Simulation summary

chalcopyrite-type zinc silicon phosphide, under biaxial strain of -1.6% in the (110) plane by revPBE0 => theoretical band gap 2.52 eV; vs observed: ZnSiP2 (chalcopyrite, I-42d): band gap 2.1 eV (earlier experiments on single crystals)
Al1 Ga1 S1 Se2 (space group Imm2, no. 44) by optB88-vdW => theoretical band gap 1.80 eV
Fe8 V1 (space group I4/mmm, no. 139) by r2SCAN meta-GGA (remark: doubtful) => theoretical band gap 0.00 eV
La2Co2PbGe3Si2 (space group Ima2) by DFT-LDA => theoretical band gap 0.00 eV
As2 Ca1 Mn2 (space group P4/nmm, no. 129) by HSE06 hybrid DFT (remark: not the ground state) => theoretical band gap 0.00 eV
Cr1 Mn1 Re1 Ta4 W1 (space group Pmm2, no. 25) by WC => theoretical band gap 0.00 eV
RbYbSe2 (space group R-3m), +1% biaxial strain in the (0001) plane, other dimensions held by HSE06 hybrid DFT (remark: doubtful: two programs disagree under PBEsol; 4f levels left out) => theoretical band gap 2.92 eV
Mo1 Pd2 Ti3 (space group P-3m1, no. 164) by BEEF-vdW => theoretical band gap 0.00 eV
Mg2FePN4 (space group Fmm2) by GGA-PBEsol => theoretical band gap 0.00 eV
As1 Li1 Na2 Se4 (space group I-4, no. 82) by DD-r2SCANH => theoretical band gap 2.43 eV
Hg4Se3S (space group Pm) by HSE06+D3(BJ) => theoretical band gap 1.85 eV
Al2 Cu2 Ni1 Pt1 Ti2 (space group P-4m2, no. 115) by GGA-PBEsol => theoretical band gap 0.00 eV
Hg5 Pb1 S6 (space group P3m1, no. 156) by HSE06 hybrid DFT => theoretical band gap 0.80 eV
Nb2Au4Cd3 (space group P-3m1), on the lattice of Zr2Au4Cd3 by HSEsol => theoretical band gap 0.00 eV
Mo1 N4 Ru2 Ti1 (space group P-3m1, no. 164), under 12 GPa pressure by r2SCAN meta-GGA => theoretical band gap 0.00 eV
Ca3 Ru1 S6 (space group R-3c, no. 167) by PBEsol+DMFT => theoretical band gap 0.00 eV
β-TeO2 (space group Pbca), at 4 GPa by HSE06+D3 => theoretical band gap 3.24 eV; vs observed: TeO2 (Pbca) at ambient pressure: optical gap 3.7 eV (optical absorption)
Cd1 Sn1 Te2 (space group P-4m2, no. 115) by HSE06 hybrid DFT => theoretical band gap 0.44 eV
AgCu2Al5 (space group Cm) by HSE06 hybrid DFT => theoretical band gap 0.00 eV
Ag1 Hf1 Zn2 (space group Fm-3m, no. 225) by PBEsol+SOC => theoretical band gap 0.00 eV
As4 Cd1 Ge2 Mn1 (space group I-4, no. 82) by EV93 (remark: doubtful: the gap is so narrow that the bands may be crossed or inverted) => theoretical band gap 0.08 eV
Cd4Pd2GaAl (space group P-6m2) by DFT-LDA => theoretical band gap 0.00 eV
CH4N2Te (space group Pnma, no. 62) by HSE06+D3 => theoretical band gap 3.68 eV
CdN6 (space group P21/c) by rev-vdW-DF2 => theoretical band gap 2.86 eV
Cr2 Ga2 S5 Se1 (space group Cm, no. 8), nonmagnetic calculation by r2SCAN meta-GGA => theoretical band gap 0.00 eV
Co5 Ta1 Zn4 (space group P4/mmm, no. 123) by HSE06 hybrid DFT (remark: doubtful: the cell isn't fully relaxed) => theoretical band gap 0.00 eV
coronene (space group P21/c, no. 14), under 3 GPa pressure by HSE06+D3(BJ) => theoretical band gap 2.75 eV; vs observed: C24H12 (P21/c): optical gap 2.8 eV (film, 100 nm, electron energy-loss spectroscopy)
Ag1 F5 Mg2 (space group Cmcm, no. 63), biaxially strained by +2% in the (001) plane, cell otherwise fixed by HISS+SOC => theoretical band gap 5.29 eV
anatase TiO2 (space group I41/amd), -1% uniaxial strain along [100] by GFN1-xTB (tight binding) => theoretical band gap 1.70 eV; vs observed: unstrained TiO2 (anatase, I41/amd): band gap 3.3 eV (powder, UV-vis diffuse reflectance)
F6 Ge2 Mn1 (space group P-1, no. 2) by evGW0@r2SCAN => theoretical band gap 6.59 eV
Ga3 Te4 (space group C2/m, no. 12) by GGA-PBEsol => theoretical band gap 0.00 eV
C12H8O2S (space group C2/c, no. 15), under 1.5 GPa pressure by SCC-DFTB+LJ (tight binding) => theoretical band gap 3.50 eV